Calculations on caesium auride oxide (No. 194) with r2SCAN yield a unit cell dimension a of 7.864 Å, a c lattice constant of 7.095 Å, a density ρ of 5.346 g/cm3, an average nearest-neighbor distance of 3.035 Å and a mean interatomic distance between gold and its 12 nearest neighbouring atoms of 4.097 Å. As measured, Cs3AuO (P63/mmc) has a = 7.83 Å (X-ray diffraction).
With PBEsol, we obtain for a neutral vanadium-site vacancy in Ti2VO6 (No. 136) (36 atoms/cell) a mean radial displacement of the defect's first coordination shell (positive outward) of 0.170 Å and a largest atomic shift in the host crystal of 0.227 Å.
Calculations on a P-on-O substitution in alpha-PbO2-type germanium oxide (sublattice concentration 1/16) with LDA (remark: doubtful: it includes the strain energy of another functional's geometry) yield an energy of substitution of 6.96 eV.
With PBEsol, we obtain for VAu (No. 11) a lowest zone-center optical phonon frequency (negative if imaginary) of 35.93 cm-1.
Calculations on chromium phosphorus tetrasulfide (No. 12) with SCAN+rVV10 yield a formation energy per atom of -0.69 eV per atom.
Calculations on NbVO5 (No. 11) with r2SCAN+D3(BJ) yield a formation energy per atom of -2.64 eV per atom.
With r2SCAN, we obtain for Cu8SnGe (P422) (remark: doubtful: the cell and its end members may not have kept one structure) a formation energy referenced to the P4/nbm phases of Cu4Ge and Cu4Sn of 18.71 meV/atom.
Calculations on a neutral Pt-site vacancy in RhPt2Zn (No. 65) (32 atoms/cell) with r2SCAN yield a mean radial displacement of the defect's first coordination shell (positive outward) of -0.054 Å and a largest atomic shift in the host crystal of 0.075 Å.
Calculations on the (101) face of TaWSi4 (No. 123) (d_slab = 12.0 Å) with SOGGA yield a specific surface energy of 2.64 J m⁻².
With PBEsol, we obtain for the (10-10) face of MgCu5 (No. 155) (d_slab = 7.8 Å) a specific surface energy of 1.59 J m⁻².
Calculations on the (100) surface of Mg6RhAg (I4/mmm) (11.4 Å film) with r2SCAN yield an average nearest-neighbor distance of 2.784 Å, a slab thickness between the outermost nuclei of 9.450 Å and a shortest interatomic distance of 2.596 Å.
With r2SCAN, we obtain for V2W3Sn (No. 65) a formation energy per atom of 0.22 eV per atom.
With PBEsol, we obtain for the (11-20) face of ScInAl (No. 187) (d_slab = 7.0 Å) (remark: doubtful) an average DOS within approximately ±0.2 eV of the Fermi level of 0.739 states/eV per atom.
Calculations on CaAsP2 (P-1) with PBEsol yield a bulk modulus B_0 of 55 GPa.
Calculations on C substituting for O (3-fold site) in M-YTaO4 (C2/c) (12.5% C) with PBEsol yield a calculated E_LUMO − E_HOMO of 0.444 eV.
Calculations on a Ga-on-Co substitution in γ′-TiCo3 (sublattice concentration 1/24) with PBEsol yield an average DOS within approximately ±0.4 eV of the Fermi level of 1.270 states/eV per atom, a spin polarization around the Fermi energy of -20.91 % and a maximum site-projected spin moment of 0.581 μB.
With r2SCAN, we obtain for a neutral Al-on-Ga antisite in GaAlS3 (No. 155) (40 atoms/cell) a calculated maximum gap around the Fermi energy of 1.827 eV and a calculated E_LUMO − E_HOMO of 1.827 eV.
Calculations on BaIr2 (No. 212) with PBEsol yield a lowest zone-center optical phonon frequency (negative if imaginary) of 54.55 cm-1.
Calculations on Y2SnC (No. 194) with PBEsol yield an average DOS within approximately ±0.2 eV of the Fermi level of 0.399 states/eV per atom, a Hill-averaged shear modulus G_H of 51.57 GPa, an aggregate Young's modulus Y (VRH) of 128.5 GPa, a C11 of 151.6 GPa, a C12 of 51.55 GPa and a C13 of 47.96 GPa.
Calculations on a Te-on-Br substitution in a sheet of YFBr2 (sublattice concentration 1/18) with r2SCAN+rVV10 yield a conduction band minimum below the vacuum level of 5.47 eV.
With r2SCAN0, we obtain for a Na-on-Li substitution (next to 4 Li and 4 Si) in Li2ZnSi (No. 216) (sublattice concentration 1/16) a calculated maximum gap around the Fermi energy of 1.370 eV and a calculated E_LUMO − E_HOMO of 1.370 eV.
Calculations on Ba2Sr2Sb2O (No. 139) with r2SCAN0 yield a calculated maximum gap around the Fermi energy of 2.014 eV and a calculated E_LUMO − E_HOMO of 2.014 eV.
With HSE06, we obtain for a (100) thin film of Mg2Ag2In (film thickness ~8 Å, plane indexed on the ordered lattice, Hg replacing the outermost Ag atoms) a calculated bandgap energy of 0.00 eV.
With HSE06, we obtain for a neutral Cu interstitial in La3MoO6 (R-3) (40-atom cell) (remark: not the ground state; doubtful: two programs disagree under PBEsol) a total spin moment per cell of 11 μB.
Calculations on the (10-10) face of ThPtIn (No. 189) (d_slab = 19.5 Å) with HSE03 yield a work function φ of 3.23 eV.
With HSE06+D3(BJ), we obtain for As substituting for S (site 2 of 5) in Hf2Sn2S5Se3 (Pm) (1 in 10) a calculated maximum gap around the Fermi energy of 0.641 eV and a calculated E_LUMO − E_HOMO of 0.000 eV.
Calculations on an As-on-N substitution (next to 2 Sc and 3 Y) in YSc2N3 (No. 63) (sublattice concentration 1/18) with HSE06 yield a unit cell dimension a of 11.68 Å, a b-axis length of 6.470 Å, a c lattice constant of 4.839 Å, an avg. dopant–NN distance (5 neighbors) of 2.574 Å and a ΔV/V (per-atom volumes) of 4.753 %.
Calculations on Al5GaN2P3As (No. 8) with HSE06 (remark: doubtful: it includes the strain energy of another functional's geometry) yield a formation energy referenced to the Cm phases of Ga6N2P3As and Al6N2P3As of 13.35 meV/atom.
Calculations on W substituting for V in L10 VIr (P4/mmm) (1 in 16) with r2SCAN yield a unit cell dimension a of 2.739 Å, a c lattice constant of 3.661 Å, an avg. dopant–NN distance (12 neighbors) of 2.704 Å and a ΔV/V (per-atom volumes) of 0.648 %.
Calculations on a neutral F-site vacancy (1-fold site) in Pb7F12Cl2 (No. 174) (42 atoms/cell) with HSE06 yield a calculated maximum gap around the Fermi energy of 3.364 eV, a calculated E_LUMO − E_HOMO of 1.118 eV, a total spin moment per cell of 1 μB and a maximum site-projected spin moment of 0.143 μB.
Calculations on TaW3S2Se6 (No. 25) with HSE06 yield an average DOS within approximately ±0.4 eV of the Fermi level of 0.247 states/eV per atom.
With r2SCAN+D4, we obtain for the (11-20) face of In2Al2NP3 (No. 156) (d_slab = 3.8 Å) a calculated bandgap energy of 2.38 eV.